{"formula": "rhombohedral CdHg₃S₄", "sg": "R3m, no. 160", "xc": "Stillinger-Weber (force field)", "volume per atom [Å³/atom]": 25.1}
{"formula": "monoclinic RbK₂Tl₃I₆", "sg": "C2/m, no. 12", "xc": "HSE06 hybrid DFT", "lattice parameter along the a axis [Å]": 8.809, "b [Å]": 15.24, "length of lattice vector c [Å]": 8.810, "volumetric mass density [g/cm³]": 4.581, "mean nearest-neighbour (NN) spacing [Å]": 3.550, "conventional-cell β [°]": 109.5}
{"formula": "orthorhombic CoPt₂Cu₃", "sg": "Pmmm, no. 47", "case": "+1% (001) biaxial strain", "xc": "r2SCAN-L", "N(E) within ~0.2 eV of E_F [states/eV per atom]": 0.568, "near-E_F spin polarization [%]": -36.61, "maximum local spin moment [Bohr magnetons]": 1.937}
{"formula": "Pt", "sg": "Fm-3m", "xc": "DFT (PBEsol)", "volume per atom [Å³/atom]": 15.1, "observed": "volume 15.08 Å³/atom (diffraction)"}
{"formula": "CdSnO2", "sg": "Pmn21", "xc": "r2SCAN+rVV10", "longest Sn–X distance (X = first-shell neighbor) [Å]": 2.167}
{"formula": "tetragonal InAlB₂Sb₄", "sg": "I4̄2m, no. 121", "xc": "MACE-MPA-0 (machine-learned potential)", "remark": "doubtful: it relaxed to a cell whose proportions differ from the given one's by over 8%", "volume per atom [Å³/atom]": 24.7}
{"formula": "cubic HfAuCu₄", "sg": "F4̄3m, no. 216", "xc": "SG4", "N(E) within ~0.2 eV of E_F [states/eV per atom]": 0.518}
{"formula": "hexagonal Nb₂Fe₃Co", "sg": "P6₃/mmc, no. 194", "xc": "DFT (PBEsol)", "volume per atom [Å³/atom]": 12.4}
{"formula": "tetragonal Y₃PdZn₂", "sg": "P4/mmm, no. 123", "case": "+2.4% strain applied along the [001] axis", "xc": "PET-OMat-S (machine-learned potential)", "strain energy E_s [meV/atom]": 2.795, "σ (uniaxial, tension positive) [GPa]": 1.604}
{"formula": "monoclinic ScAg₃As₂O₈", "sg": "C2/m, no. 12", "case": "+0.8% (100) biaxial strain", "xc": "v2-sregTM", "computed band-gap energy [eV]": 1.15}
{"formula": "B₂NSb", "case": "2D form, biaxial strain ε_∥ = +2.25%", "xc": "PET-MAD-S 1.6 (machine-learned potential)", "minimum optical phonon frequency ω_min at the Γ point (imaginary modes negative) [cm-1]": 138.8}
{"formula": "monoclinic XeC₂O₄F₂", "sg": "C2/m, no. 12", "case": "at a pressure of 1.5 GPa", "xc": "HSE06+D3(BJ)", "computed E_g (direct) [eV]": 5.398}
{"formula": "tetragonal TaCu₂Al₅", "sg": "I4/mmm, no. 139", "case": "at a pressure of 6 GPa", "xc": "PET-OMAD-S (machine-learned potential)", "incompressibility [GPa]": 148}
{"formula": "tetragonal YHf₂Al₄", "sg": "I4/mmm, no. 139", "case": "+1.6% (001) biaxial strain", "xc": "r2SCAN meta-GGA", "strain energy E_s [meV/atom]": 6.442, "mean in-plane stress σ_∥ (positive = tensile) [GPa]": 3.183}
{"formula": "hexagonal-diamond Ge", "sg": "P6₃/mmc, no. 194", "case": "+3% (112̄0) biaxial strain", "xc": "r2SCAN meta-GGA", "lattice parameter along the a axis [Å]": 4.077, "length of lattice vector c [Å]": 6.803, "volumetric mass density [g/cm³]": 5.028, "mean nearest-neighbour (NN) spacing [Å]": 2.478, "shortest bond length from Ge to its first coordination sphere [Å]": 2.478, "longest Ge–X distance (X = first-shell neighbor) [Å]": 2.532, "observed": "Ge (P63/mmc): a = 3.986, c = 6.577 Å (nanostructure, synchrotron X-ray diffraction); unstrained Ge (diamond, Fd-3m): density 5.32 g/cm³ (298 K)"}
{"formula": "orthorhombic Cd₄Hg₂SeSTe₄", "sg": "C222, no. 21", "case": "+1% (001) biaxial strain", "xc": "DFT (PBEsol)", "volume per atom [Å³/atom]": 31.8}
{"formula": "orthorhombic PdSiSe", "sg": "Pca2₁, no. 29", "xc": "DFT (PBEsol)", "remark": "without LO-TO splitting", "ω_max(Γ) [cm-1]": 379}
{"formula": "Pb2Ge3C", "sg": "Cm", "case": "at 2 GPa", "xc": "PET-OMAD-S (machine-learned potential)", "volume per atom [Å³/atom]": 23.0}
{"formula": "monoclinic C₁₄H₁₀N₂", "sg": "P2₁/c, no. 14", "xc": "r2SCAN+D4", "volume per atom [Å³/atom]": 9.0, "observed": "volume 9.51 Å³/atom (296 K, diffraction)"}
{"formula": "cubic ZrPd₇", "sg": "Fm3̄m, no. 225", "case": "at a pressure of 3 GPa", "xc": "DFT (PBEsol)", "computed band-gap energy [eV]": 0.00}
{"formula": "tetragonal Mn₂Ag", "sg": "I4/mmm, no. 139", "xc": "DFT (PBEsol)", "remark": "not the ground state", "N(E) within ~0.2 eV of E_F [states/eV per atom]": 0.843, "average band velocity magnitude at E_F [10⁵ m/s]": 2.937, "near-E_F spin polarization [%]": 35.19, "maximum local spin moment [Bohr magnetons]": 3.157}
{"formula": "trigonal Ga₄Al₄Te₃SeS₄", "sg": "P3m1, no. 156", "case": "uniaxial ε_[112̄0] = -4.5%, ε_⊥ = 0", "xc": "PBEsol0", "computed E_g (direct) [eV]": 1.631}
{"formula": "Ba3Ag3Cd2InGe6", "sg": "F222", "xc": "DFT (PBEsol)", "ΔE_f [eV atom⁻¹]": -0.40}
{"formula": "trigonal LaLiCdAs₂", "sg": "P3m1, no. 156", "case": "+0.75% (0001) biaxial strain", "xc": "DFT-LDA", "hole effective mass (harmonic mean over directions) [m_0]": 0.223}
{"formula": "rhombohedral Y₂Ru₃Ag", "sg": "R3̄m, no. 166", "xc": "r2SCAN meta-GGA", "volumetric mass density [g/cm³]": 8.880, "mean nearest-neighbour (NN) spacing [Å]": 2.807, "lattice parameter along the a axis [Å]": 5.275, "length of lattice vector c [Å]": 13.71, "average distance from the Ag site to its 6 nearest neighbors [Å]": 2.746}
{"formula": "alpha-Zn₂V₂O₇", "xc": "PET-OMat-S (machine-learned potential)", "volume per atom [Å³/atom]": 14.1, "observed": "Zn2V2O7 (C2/m): volume 12.71 Å³/atom (diffraction)"}
{"formula": "tetragonal Zr₅Mn₃", "sg": "P4/mmm, no. 123", "xc": "r2SCAN meta-GGA", "N(E) within ~0.2 eV of E_F [states/eV per atom]": 1.027}
{"formula": "monoclinic Be₂F₃I", "sg": "Cm, no. 8", "xc": "HSE06+D3", "computed band-gap energy [eV]": 6.09}
{"formula": "rhombohedral Na₂AgTlF₆", "sg": "R3, no. 146", "case": "-3% (112̄0) biaxial strain", "xc": "r2SCAN meta-GGA", "strain energy E_s [meV/atom]": 5.056, "mean in-plane stress σ_∥ (positive = tensile) [GPa]": -1.591}
{"formula": "NaLi2CrO4", "sg": "I-42m", "case": "at 5 GPa", "xc": "DFT (PBEsol)", "net magnetic moment μ [μ_B/atom]": 0.12}
{"formula": "monoclinic RuAg₂O₂F₄", "sg": "C2/m, no. 12", "case": "-3% (010) biaxial strain", "xc": "DFT (PBEsol)", "remark": "doubtful: it relaxed to a cell whose proportions differ from the given one's by over 8%", "volume per atom [Å³/atom]": 15.0}
{"formula": "monoclinic C₅H₅ClIAs", "sg": "P2₁/m, no. 11", "xc": "HSE06+D3(BJ)", "remark": "doubtful: it includes the strain energy of another functional's geometry", "ΔE_f [eV atom⁻¹]": 0.06}